DFT results

r2SCAN, harmonic predicts that Mg6Pd3Sn in P4/mmm, tetragonal has a r2SCAN frequency of the lowest optical mode at Γ (negative values denote imaginary frequencies) of 48 cm⁻¹, a frequency of the top phonon branch at Γ at the r2SCAN level, ignoring LO-TO splitting of 302 cm⁻¹, a lowest cell-doubling phonon frequency (r2SCAN, negative if imaginary) of 23 cm⁻¹, a r2SCAN imaginary soft-mode frequency (most negative value, 0 if none) of 0 cm⁻¹, a maximum phonon frequency (r2SCAN) of 303 cm⁻¹ and a phonon DOS centroid (r2SCAN) of 169 cm⁻¹.
r2SCAN, harmonic predicts that Sc2NbB5 in Cmcm has a r2SCAN frequency of the lowest optical mode at Γ (negative values denote imaginary frequencies) of 130 cm⁻¹, a frequency of the top phonon branch at Γ at the r2SCAN level, ignoring LO-TO splitting of 804 cm⁻¹, a lowest cell-doubling phonon frequency (r2SCAN, negative if imaginary) of 66 cm⁻¹, a r2SCAN imaginary soft-mode frequency (most negative value, 0 if none) of 0 cm⁻¹, a maximum phonon frequency (r2SCAN) of 804 cm⁻¹ and a phonon DOS centroid (r2SCAN) of 469 cm⁻¹.
r2SCAN, harmonic predicts that L10 PdCd has a r2SCAN frequency of the lowest optical mode at Γ (negative values denote imaginary frequencies) of 142 cm⁻¹, a frequency of the top phonon branch at Γ at the r2SCAN level, ignoring LO-TO splitting of 176 cm⁻¹, a lowest cell-doubling phonon frequency (r2SCAN, negative if imaginary) of 46 cm⁻¹, a r2SCAN imaginary soft-mode frequency (most negative value, 0 if none) of 0 cm⁻¹, a maximum phonon frequency (r2SCAN) of 186 cm⁻¹ and a phonon DOS centroid (r2SCAN) of 119 cm⁻¹.
r2SCAN, harmonic predicts that V3Co2PN in Fd-3m has a r2SCAN frequency of the lowest optical mode at Γ (negative values denote imaginary frequencies) of 167 cm⁻¹, a frequency of the top phonon branch at Γ at the r2SCAN level, ignoring LO-TO splitting of 605 cm⁻¹, a lowest cell-doubling phonon frequency (r2SCAN, negative if imaginary) of 116 cm⁻¹, a r2SCAN imaginary soft-mode frequency (most negative value, 0 if none) of 0 cm⁻¹, a maximum phonon frequency (r2SCAN) of 613 cm⁻¹ and a phonon DOS centroid (r2SCAN) of 305 cm⁻¹.
r2SCAN, harmonic predicts that Pr2MgNiO6 in P21/c, monoclinic (element: Ni) has a r2SCAN frequency of the lowest optical mode at Γ (negative values denote imaginary frequencies) of 55 cm⁻¹, a frequency of the top phonon branch at Γ at the r2SCAN level, ignoring LO-TO splitting of 701 cm⁻¹, a lowest cell-doubling phonon frequency (r2SCAN, negative if imaginary) of 44 cm⁻¹, a r2SCAN imaginary soft-mode frequency (most negative value, 0 if none) of 0 cm⁻¹, a maximum phonon frequency (r2SCAN) of 714 cm⁻¹ and a phonon DOS centroid (r2SCAN) of 357 cm⁻¹.
r2SCAN, harmonic predicts that Li2Zr3N4 in R-3m has a r2SCAN frequency of the lowest optical mode at Γ (negative values denote imaginary frequencies) of 104 cm⁻¹, a frequency of the top phonon branch at Γ at the r2SCAN level, ignoring LO-TO splitting of 637 cm⁻¹, a lowest cell-doubling phonon frequency (r2SCAN, negative if imaginary) of 59 cm⁻¹, a r2SCAN imaginary soft-mode frequency (most negative value, 0 if none) of 0 cm⁻¹, a maximum phonon frequency (r2SCAN) of 637 cm⁻¹ and a phonon DOS centroid (r2SCAN) of 373 cm⁻¹.
r2SCAN, harmonic predicts that BaPd5Sb4 in I-4, tetragonal (element: Ba) has a r2SCAN frequency of the lowest optical mode at Γ (negative values denote imaginary frequencies) of 34 cm⁻¹, a frequency of the top phonon branch at Γ at the r2SCAN level, ignoring LO-TO splitting of 212 cm⁻¹, a lowest cell-doubling phonon frequency (r2SCAN, negative if imaginary) of 18 cm⁻¹, a r2SCAN imaginary soft-mode frequency (most negative value, 0 if none) of 0 cm⁻¹, a maximum phonon frequency (r2SCAN) of 219 cm⁻¹ and a phonon DOS centroid (r2SCAN) of 119 cm⁻¹.
r2SCAN, harmonic gives NaCaCu2H6 in Fm-3m, cubic a r2SCAN frequency of the lowest optical mode at Γ (negative values denote imaginary frequencies) of 179 cm⁻¹, a frequency of the top phonon branch at Γ at the r2SCAN level, ignoring LO-TO splitting of 1425 cm⁻¹, a lowest cell-doubling phonon frequency (r2SCAN, negative if imaginary) of 114 cm⁻¹, a r2SCAN imaginary soft-mode frequency (most negative value, 0 if none) of 0 cm⁻¹, a maximum phonon frequency (r2SCAN) of 1425 cm⁻¹ and a phonon DOS centroid (r2SCAN) of 607 cm⁻¹.
r2SCAN, harmonic predicts that Ti7GaC8 in Fm-3m, cubic has a r2SCAN frequency of the lowest optical mode at Γ (negative values denote imaginary frequencies) of 148 cm⁻¹, a frequency of the top phonon branch at Γ at the r2SCAN level, ignoring LO-TO splitting of 722 cm⁻¹, a lowest cell-doubling phonon frequency (r2SCAN, negative if imaginary) of 130 cm⁻¹, a r2SCAN imaginary soft-mode frequency (most negative value, 0 if none) of 0 cm⁻¹, a maximum phonon frequency (r2SCAN) of 722 cm⁻¹ and a phonon DOS centroid (r2SCAN) of 415 cm⁻¹.
r2SCAN, harmonic gives TaNbNi6 in P4/mmm, tetragonal a r2SCAN frequency of the lowest optical mode at Γ (negative values denote imaginary frequencies) of 123 cm⁻¹, a frequency of the top phonon branch at Γ at the r2SCAN level, ignoring LO-TO splitting of 256 cm⁻¹, a lowest cell-doubling phonon frequency (r2SCAN, negative if imaginary) of 68 cm⁻¹, a r2SCAN imaginary soft-mode frequency (most negative value, 0 if none) of 0 cm⁻¹, a maximum phonon frequency (r2SCAN) of 267 cm⁻¹ and a phonon DOS centroid (r2SCAN) of 190 cm⁻¹.
r2SCAN, harmonic gives TiNbRu2 in Pm-3m, cubic a r2SCAN frequency of the lowest optical mode at Γ (negative values denote imaginary frequencies) of 125 cm⁻¹, a frequency of the top phonon branch at Γ at the r2SCAN level, ignoring LO-TO splitting of 285 cm⁻¹, a lowest cell-doubling phonon frequency (r2SCAN, negative if imaginary) of 61 cm⁻¹, a r2SCAN imaginary soft-mode frequency (most negative value, 0 if none) of 0 cm⁻¹, a maximum phonon frequency (r2SCAN) of 288 cm⁻¹ and a phonon DOS centroid (r2SCAN) of 175 cm⁻¹.
r2SCAN, harmonic gives SrLu3AlSiO9 in P21/c, monoclinic a r2SCAN frequency of the lowest optical mode at Γ (negative values denote imaginary frequencies) of 52 cm⁻¹, a frequency of the top phonon branch at Γ at the r2SCAN level, ignoring LO-TO splitting of 1009 cm⁻¹, a lowest cell-doubling phonon frequency (r2SCAN, negative if imaginary) of 41 cm⁻¹, a r2SCAN imaginary soft-mode frequency (most negative value, 0 if none) of 0 cm⁻¹, a maximum phonon frequency (r2SCAN) of 1024 cm⁻¹ and a phonon DOS centroid (r2SCAN) of 382 cm⁻¹.
r2SCAN, harmonic gives Ti3N5 in P4/nmm, tetragonal a r2SCAN frequency of the lowest optical mode at Γ (negative values denote imaginary frequencies) of 42 cm⁻¹, a frequency of the top phonon branch at Γ at the r2SCAN level, ignoring LO-TO splitting of 2114 cm⁻¹, a lowest cell-doubling phonon frequency (r2SCAN, negative if imaginary) of 24 cm⁻¹, a r2SCAN imaginary soft-mode frequency (most negative value, 0 if none) of 0 cm⁻¹, a maximum phonon frequency (r2SCAN) of 2114 cm⁻¹ and a phonon DOS centroid (r2SCAN) of 433 cm⁻¹.
r2SCAN, harmonic predicts that HfTiO4 in I-4m2, tetragonal has a r2SCAN frequency of the lowest optical mode at Γ (negative values denote imaginary frequencies) of -131 cm⁻¹, a frequency of the top phonon branch at Γ at the r2SCAN level, ignoring LO-TO splitting of 684 cm⁻¹, a lowest cell-doubling phonon frequency (r2SCAN, negative if imaginary) of -126 cm⁻¹, a r2SCAN imaginary soft-mode frequency (most negative value, 0 if none) of -131 cm⁻¹ and a maximum phonon frequency (r2SCAN) of 858 cm⁻¹.
r2SCAN+rVV10, harmonic gives K2ZrO3 in Cmc21, orthorhombic a r2SCAN frequency of the lowest optical mode at Γ (negative values denote imaginary frequencies) of 88 cm⁻¹, a frequency of the top phonon branch at Γ at the r2SCAN level, ignoring LO-TO splitting of 734 cm⁻¹, a lowest cell-doubling phonon frequency (r2SCAN, negative if imaginary) of 55 cm⁻¹, a r2SCAN imaginary soft-mode frequency (most negative value, 0 if none) of 0 cm⁻¹, a maximum phonon frequency (r2SCAN) of 765 cm⁻¹ and a phonon DOS centroid (r2SCAN) of 275 cm⁻¹.
r2SCAN+rVV10, harmonic predicts that TiNb3Te3I5 in R3m, rhombohedral has a r2SCAN frequency of the lowest optical mode at Γ (negative values denote imaginary frequencies) of 62 cm⁻¹, a frequency of the top phonon branch at Γ at the r2SCAN level, ignoring LO-TO splitting of 272 cm⁻¹, a lowest cell-doubling phonon frequency (r2SCAN, negative if imaginary) of 36 cm⁻¹, a r2SCAN imaginary soft-mode frequency (most negative value, 0 if none) of 0 cm⁻¹, a maximum phonon frequency (r2SCAN) of 273 cm⁻¹ and a phonon DOS centroid (r2SCAN) of 135 cm⁻¹.
r2SCAN, harmonic gives Sc6Ti2N7 in Fm-3m (element: Ti) a r2SCAN frequency of the lowest optical mode at Γ (negative values denote imaginary frequencies) of 178 cm⁻¹, a frequency of the top phonon branch at Γ at the r2SCAN level, ignoring LO-TO splitting of 627 cm⁻¹, a lowest cell-doubling phonon frequency (r2SCAN, negative if imaginary) of 145 cm⁻¹, a r2SCAN imaginary soft-mode frequency (most negative value, 0 if none) of 0 cm⁻¹, a maximum phonon frequency (r2SCAN) of 627 cm⁻¹ and a phonon DOS centroid (r2SCAN) of 367 cm⁻¹.
Measurements on GaP (F-43m) find a highest zone-centre phonon of 364.8 cm⁻¹ (far-infrared ellipsometry). r2SCAN+rVV10, harmonic gives zincblende GaP a r2SCAN frequency of the lowest optical mode at Γ (negative values denote imaginary frequencies) of 363 cm⁻¹, a frequency of the top phonon branch at Γ at the r2SCAN level, ignoring LO-TO splitting of 363 cm⁻¹, a lowest cell-doubling phonon frequency (r2SCAN, negative if imaginary) of 83 cm⁻¹, a r2SCAN imaginary soft-mode frequency (most negative value, 0 if none) of 0 cm⁻¹, a maximum phonon frequency (r2SCAN) of 400 cm⁻¹ and a phonon DOS centroid (r2SCAN) of 253 cm⁻¹.
r2SCAN, harmonic predicts that Ti2ON in R-3m has a r2SCAN frequency of the lowest optical mode at Γ (negative values denote imaginary frequencies) of 246 cm⁻¹, a frequency of the top phonon branch at Γ at the r2SCAN level, ignoring LO-TO splitting of 664 cm⁻¹, a lowest cell-doubling phonon frequency (r2SCAN, negative if imaginary) of 131 cm⁻¹, a r2SCAN imaginary soft-mode frequency (most negative value, 0 if none) of 0 cm⁻¹, a maximum phonon frequency (r2SCAN) of 681 cm⁻¹ and a phonon DOS centroid (r2SCAN) of 366 cm⁻¹.
r2SCAN, harmonic predicts that TiBeB in Imma, orthorhombic has a r2SCAN frequency of the lowest optical mode at Γ (negative values denote imaginary frequencies) of 277 cm⁻¹, a frequency of the top phonon branch at Γ at the r2SCAN level, ignoring LO-TO splitting of 898 cm⁻¹, a lowest cell-doubling phonon frequency (r2SCAN, negative if imaginary) of 93 cm⁻¹, a r2SCAN imaginary soft-mode frequency (most negative value, 0 if none) of 0 cm⁻¹, a maximum phonon frequency (r2SCAN) of 899 cm⁻¹ and a phonon DOS centroid (r2SCAN) of 474 cm⁻¹.
r2SCAN, harmonic gives CaNiCo2O6 in Cm, monoclinic a r2SCAN frequency of the lowest optical mode at Γ (negative values denote imaginary frequencies) of 159 cm⁻¹, a frequency of the top phonon branch at Γ at the r2SCAN level, ignoring LO-TO splitting of 637 cm⁻¹, a lowest cell-doubling phonon frequency (r2SCAN, negative if imaginary) of 53 cm⁻¹, a r2SCAN imaginary soft-mode frequency (most negative value, 0 if none) of 0 cm⁻¹, a maximum phonon frequency (r2SCAN) of 680 cm⁻¹ and a phonon DOS centroid (r2SCAN) of 435 cm⁻¹.
r2SCAN, harmonic predicts that Ta4ReSi3 in I4/mcm has a r2SCAN frequency of the lowest optical mode at Γ (negative values denote imaginary frequencies) of -37 cm⁻¹, a frequency of the top phonon branch at Γ at the r2SCAN level, ignoring LO-TO splitting of 481 cm⁻¹, a lowest cell-doubling phonon frequency (r2SCAN, negative if imaginary) of -68 cm⁻¹, a r2SCAN imaginary soft-mode frequency (most negative value, 0 if none) of -68 cm⁻¹ and a maximum phonon frequency (r2SCAN) of 481 cm⁻¹.
Experimentally, MgTe (phase not stated) has a zone-centre TO phonon of 235 cm⁻¹ (300 K, Raman spectroscopy). r2SCAN+rVV10, harmonic predicts that MgTe in Fm-3m (element: Te) has a r2SCAN frequency of the lowest optical mode at Γ (negative values denote imaginary frequencies) of 152 cm⁻¹, a frequency of the top phonon branch at Γ at the r2SCAN level, ignoring LO-TO splitting of 152 cm⁻¹, a lowest cell-doubling phonon frequency (r2SCAN, negative if imaginary) of 51 cm⁻¹, a r2SCAN imaginary soft-mode frequency (most negative value, 0 if none) of 0 cm⁻¹, a maximum phonon frequency (r2SCAN) of 286 cm⁻¹ and a phonon DOS centroid (r2SCAN) of 132 cm⁻¹.